Computed values

ordered CdS0.25Se0.75 (space group #47); PET-MAD-S 1.6 (machine-learned potential); atomic volume 22.2 A^3/atom
PdNiGe2 (space group Pmn21), +1.5% uniaxial strain along [001]; MACE-MPA-0 (machine-learned potential); atomic volume 15.2 A^3/atom
ordered W0.875Mo0.125 (space group #115), -0.8% [001] uniaxial strain; PBE; atomic volume 16.3 A^3/atom
orthorhombic tridymite (SiO2) (space group C2221); rigid-ion Morse (force field); atomic volume 15.2 A^3/atom [expt.: volume = 15.08 Å³/atom (diffraction)]
Hf2GeSiS2 (space group P-4m2); r²SCAN; atomic volume 17.0 A^3/atom
InGa2N3 (space group #8); PET-MAD-S 1.6 (machine-learned potential); atomic volume 12.7 A^3/atom
corundum-type In2O3 (space group R-3c); r2SCAN+D3(BJ); atomic volume 12.7 A^3/atom [expt.: volume = 12.61 Å³/atom (diffraction)]
Pt2WGa (space group #225); PBEsol; atomic volume 15.3 A^3/atom